Simulation summary

Q: What does PW91 give for AlAs₃BiIn₃ (Amm2, #38)?
A: The shear modulus (VRH average) is 21.92 GPa, the aggregate Young's modulus Y (VRH) is 56.69 GPa, the Poisson's ratio (Hill) is 0.293, the polycrystalline longitudinal elastic wave velocity vl is 3.710 km/s, the vt (polycrystal) is 2.007 km/s and the elastic Debye temperature θD is 212.9 K.

Task: estimate the SevenNet-0 (machine-learned potential) result for Cd₂SSe (R3̄m, #166).
Answer: incompressibility 66 GPa

Q: What does rev-vdW-DF2 give for MnPS₃ (C2/m, #12) (+2.4% (001) biaxial strain)?
A: The maximum first-shell bond length around phosphorus is 2.201 angstrom and the strain along the (001) plane normal is -0.961 %.

Q: What does PET-OMAD-S (machine-learned potential) give for alpha-BW (I4₁/amd, #141)?
A: The cell volume per atom is 10 Å³ per atom.
Experimentally, it has a volume of 10.27 Å³/atom (diffraction).

Task: estimate the r²SCAN result for the Fe-Co-Ni compound FeCoNi (P3m1, #156) (uniaxial strain ∥ [0001]: +3%).
Answer: theoretical bandgap 0.0 eV

Task: estimate the GGA-PBEsol result for the Hg-Zn-Pb compound HgZn₂Pb (F4̄3m, #216).
Answer: electronic density of states near the Fermi level (within about 0.2 eV) 0.405 states/eV per atom and average band velocity magnitude at EF 11.06 10⁵ m/s

Q: What does GGA-PBEsol give for BAlNSb (Pmm2) (at 12 GPa)?
A: The maximum first-shell bond length around nitrogen is 1.559 angstrom and the (V − V0)/V0 is -9.973 %.

Q: What does DFT-LDA give for hcp La (P6₃/mmc, #194) (+2% (0001) biaxial strain) (remark: doubtful)?
A: The electronic density of states near the Fermi level (within about 0.2 eV) is 1.755 states/eV per atom and the E_strain is 2.659 meV per atom.